First-principles data

KAg2PS4 in No. 121 by r²SCAN → electronic permittivity by r2SCAN 5.47
NaBaAlP2 in No. 67 by HSEsol → calculated band gap 1.46 eV
YbBiO4 in No. 13 by PBEsol → energy to lift an f electron into the empty bands, in the Hubbard-I limit 5.3 eV
Hf2Ag7 in I4/mmm by r²SCAN → bulk modulus 106 GPa
Ba3Ir2O9 in No. 166 by r2SCAN+rVV10 → volume 13.8 Å³/atom
Li2NbH7 in P21/m by r²SCAN → formation energy -0.27 eV/atom
Mn2VBr6 in No. 58 by r2SCAN+U+rVV10 → net magnetic moment 0.00 μB/atom
(SCl2)(POCl3) in No. 2 by r2SCAN+D4 → volume 25.7 Å³/atom
Tl2MnTeO6 in No. 163 by r2SCAN+rVV10 → formation energy -1.39 eV/atom
MgMnSbF7 in P1 by r2SCAN+rVV10 → net magnetic moment 0.00 μB/atom
Eu2IrPtSn4 in Amm2 by r²SCAN → formation energy -0.73 eV/atom
MnTa2O6 in P42/mnm by derived from a Pourbaix diagram (r2SCAN+U, with tabulated energies of ions and oxides) → largest driving force per Mn atom to decompose in water at pH 0 from 1.23 to 1.8 V 2.27 eV
RbZn2Sb2 in I4/mmm by PBEsol → logarithmic mean energy of the phonons that couple 5.6 meV, product of λ and the phonons' mean square energy 34 meV²
LiBeTaO4 in I-4 by PBE → formation energy -2.61 eV/atom
KAuSe2 in No. 127 by optB86b-vdW → net magnetic moment 0.00 μB/atom
P5N5Cl10 in No. 1 by r2SCAN+D4 → density 2.10 g/cm³, energy above competing phases 7 meV/atom; vs measured: P5N5Cl10 (Pnma): density = 1.98 g/cm³ (298 K)
ScMnBi2 in Pmma by r²SCAN → largest atomic moment 4.22 μB, magnetisation 0.45 T, size of the spin polarisation at Fermi level 75 %, lead of parallel spins over the best other order 44 meV per magnetic atom
ReMnB4 in P-6m2 by PBE → net magnetic moment 0.00 μB/atom
Mn2O3(OH) in No. 4 by r2SCAN+U+rVV10 → volume 8.7 Å³/atom
Cs2NaAuI4Cl2 in No. 14, treated as non-magnetic by PBE → density 3.78 g/cm³, cohesive energy 2.44 eV/atom
RbKMnAl4O9 in No. 12 by r2SCAN+U → net magnetic moment 0.00 μB/atom
CsCrWCl6 in No. 8 by r2SCAN+U+rVV10 → lead of parallel spins over the best other order -108 meV per magnetic atom
RbFe2F6 in No. 74 by r2SCAN+rVV10 → density 3.79 g/cm³, cohesive energy 4.49 eV/atom, states at Fermi level 0.78 per eV per atom
YMn2CP in No. 63 by r²SCAN → formation energy -0.73 eV/atom
BaO (baria) in No. 194 by PBE → density 5.89 g/cm³, energy above competing phases 64 meV/atom, cohesive energy 4.96 eV/atom; vs measured: BaO (Fm-3m): density = 5.992 g/cm³, cohesive energy = 5.09 eV per atom
CuBr2 (copper dibromide) in No. 14 by r2SCAN+rVV10 → volume 24.1 Å³/atom; vs measured: CuBr2 (C2/m): volume = 25.58 Å³/atom (293 K, diffraction)
TiP2 in Pnma by r2SCAN, from the elastic constants → longitudinal sound speed of a polycrystal 7.86 km/s, shear sound speed of a polycrystal 4.73 km/s, Debye temperature from the elastic constants 641 K
HfCuGe in No. 189 by r²SCAN → net magnetic moment 0.00 μB/atom
Heusler YPd2Pb in Fm-3m by PBE → volume 20.6 Å³/atom; vs measured: volume = 19.46 Å³/atom (diffraction)
Cd2As3I in No. 15 by r2SCAN+rVV10 → net magnetic moment 0.00 μB/atom
BaSn5 in No. 191 by LDA → volume 28.1 Å³/atom
Mg3BN3 (magnesium boronitride) in No. 194 by PBE → shear modulus 39 GPa, Young's modulus 103 GPa